Simulation summary

| Formula | Space group | Case | Functional | Remark | Average volume per atom [Å³ per atom] | experiment |
|---|---|---|---|---|---|---|
| zinc-blende gallium nitride | F-43m | - | PBE+D3(BJ)+SOC | - | 11.6 | GaN (P63mc): volume = 11.52 Å³/atom (diffraction) |
| LiBiZr<sub>2</sub>O<sub>6</sub> | R3 | - | MACE-MPA-0 (machine-learned potential) | - | 13.9 | - |
| Y<sub>4</sub>AsO<sub>4</sub>Cl | P2/m | -1% strain applied along the [010] axis | MACE-MPA-0+D3(BJ) (machine-learned potential) | - | 17.0 | - |
| CaFeO<sub>2</sub> | P4/mmm | - | SCAN | doubtful | 11.9 | volume = 12.69 Å³/atom (diffraction) |
| In<sub>3</sub>AlB<sub>2</sub>N<sub>6</sub> | Amm2 | - | rev-vdW-DF2 | - | 13.5 | - |
| Al<sub>6</sub>N<sub>5</sub>P | P3m1 | - | DFT (PBEsol) | - | 11.7 | - |
| SrMnSnO<sub>4</sub> | P2<sub>1</sub>2<sub>1</sub>2<sub>1</sub> | - | PBE+U | - | 16.5 | - |
| ordered Ga<sub>0.5</sub>Al<sub>0.5</sub>N | P3m1 | under biaxial strain of -2% in the (0001) plane | PET-OMat-S (machine-learned potential) | - | 10.8 | - |
| HfAlN | Pmn21 | - | PET-OMAD-S (machine-learned potential) | - | 13.1 | - |
| 3R-MoSSe | R3m | at 4 GPa | PBE+D3(BJ) | - | 17.2 | - |
| PtNiTe2 | R3m | - | PBE+D3(BJ) | - | 20.6 | - |
| TiWO<sub>5</sub> | Pmn2<sub>1</sub> | - | DFT (PBE) | - | 13.6 | - |